crystal	space group	method	volume [Å³ per atom]	measured
Cs3SbO3	P63	r2SCAN+rVV10	28.1	Cs3SbO3 (P213): volume 27.24 Å³/atom (293 K, diffraction)
YFeGe₂ (yttrium iron germanide)	P2₁/m, #11	r2SCAN	18.3	-
intermetallic Mn₃Fe₅Co₈	R3̄m, #166	r2SCAN	11.5	-
trigonal lithium potassium sulfate	-	r2SCAN	14.1	KLiSO4 (P63): volume 14.12 Å³/atom (diffraction)
KYPtSn	F-43m	r2SCAN	22.1	-
LiCuSe (lithium copper selenide)	P4/nmm, #129	r2SCANh	15.8	-
Pb₂MnNbO₆ (lead manganese niobium oxide)	P1, #1	r2SCAN+rVV10	12.7	-
Rb₂HgSe (rubidium mercury selenide)	Fm3̄m, #225	r2SCAN+rVV10	33.9	-
Re2Co2BeSi	Cmcm	r2SCAN	11.0	-
intermetallic Sr₄Au₉In₁₃	P6̄m2, #187	r2SCAN	24.2	-
Cs₃Mn₂O₅ (cesium manganese oxide)	I2₁3, #199	r2SCAN+U	22.4	-
Ti₂RhSi₂ (titanium rhodium silicide)	P4/mbm, #127	r2SCAN	14.5	-
Al₂B₂P₂O₁₁	Imm2, #44	PBE	22.1	-
Cu(AsF₆)F	Imma, #74	r2SCAN	14.0	-
Li5Fe3O8	C2/m	r2SCAN+U	8.7	-
TiNiP (titanium nickel phosphide)	Pnma, #62	r2SCAN+rVV10	12.2	-